Task: estimate the r²SCAN+U result for barium strontium manganese oxide (BaSrMn$_2$O$_5$) (P4/mmm) (remark: without LO-TO splitting).
Answer: highest phonon wavenumber at q = 0 (without LO–TO splitting) 557 cm^-1

Q: What does r²SCAN give for double perovskite DySr$_2$SbO$_6$ (remark: without LO-TO splitting)?
A: The highest phonon wavenumber at q = 0 (without LO–TO splitting) is 747 cm^-1.

Task: estimate the r²SCAN result for ErAgS2 (I41md) (remark: without LO-TO splitting).
Answer: highest phonon wavenumber at q = 0 (without LO–TO splitting) 295 cm^-1

Q: What does r²SCAN+rVV10 give for sodium dysprosium chloride (Na$_3$DyCl$_6$) (P2$_1$/c) (remark: without LO-TO splitting)?
A: The highest phonon wavenumber at q = 0 (without LO–TO splitting) is 278 cm^-1.

Q: What does r²SCAN give for barium hafnium titanium oxide (Ba$_3$HfTi$_2$O$_9$) (P-3m1) (remark: has imaginary modes; without LO-TO splitting)?
A: The highest phonon wavenumber at q = 0 (without LO–TO splitting) is 778 cm^-1.

Task: estimate the r²SCAN+rVV10 result for B2 strontium monotelluride (remark: without LO-TO splitting).
Answer: highest phonon wavenumber at q = 0 (without LO–TO splitting) 81 cm^-1

Q: What does r²SCAN+U give for thallium iron fluoride (TlFeF$_3$) (Cmmm) (remark: without LO-TO splitting)?
A: The highest phonon wavenumber at q = 0 (without LO–TO splitting) is 406 cm^-1.

Experimentally, Zr0.5Ti0.5O2 (alloy, Pbcn) has a highest zone-centre phonon of 799 cm⁻¹ (Raman spectroscopy).
Task: estimate the r²SCAN result for ordered Zr$_{0.5}$Ti$_{0.5}$O$_2$ (P2/c) (remark: without LO-TO splitting).
Answer: highest phonon wavenumber at q = 0 (without LO–TO splitting) 781 cm^-1

Task: estimate the r²SCAN+rVV10 result for Mg(ClO$_4$)$_2$·2H$_2$O (C2/m) (remark: has imaginary modes; without LO-TO splitting).
Answer: highest phonon wavenumber at q = 0 (without LO–TO splitting) 3798 cm^-1

Task: estimate the r²SCAN+rVV10 result for Na2Ca3Br8 (C2/m) (remark: without LO-TO splitting).
Answer: highest phonon wavenumber at q = 0 (without LO–TO splitting) 240 cm^-1

Q: What does r²SCAN give for pyrochlore yttrium hafnate (Fd-3m) (remark: without LO-TO splitting)?
A: The highest phonon wavenumber at q = 0 (without LO–TO splitting) is 800 cm^-1.

Q: What does r²SCAN+rVV10 give for stannite HgCu$_2$SiTe$_4$ (remark: without LO-TO splitting)?
A: The highest phonon wavenumber at q = 0 (without LO–TO splitting) is 357 cm^-1.

Q: What does r²SCAN+rVV10 give for silver rhodium fluoride (AgRh$_2$F$_{12}$) (P-1) (remark: without LO-TO splitting)?
A: The highest phonon wavenumber at q = 0 (without LO–TO splitting) is 707 cm^-1.

Task: estimate the r²SCAN+U result for NaLaFeWO6 (P21) (remark: without LO-TO splitting).
Answer: highest phonon wavenumber at q = 0 (without LO–TO splitting) 845 cm^-1

Q: What does r²SCAN give for scandium hafnium nitride (Sc$_2$Hf$_3$N$_4$) (P-3m1) (remark: without LO-TO splitting)?
A: The highest phonon wavenumber at q = 0 (without LO–TO splitting) is 583 cm^-1.

Task: estimate the r²SCAN result for barium copper oxide (Ba$_2$Cu$_2$O$_3$) (C2/m) (remark: without LO-TO splitting).
Answer: highest phonon wavenumber at q = 0 (without LO–TO splitting) 765 cm^-1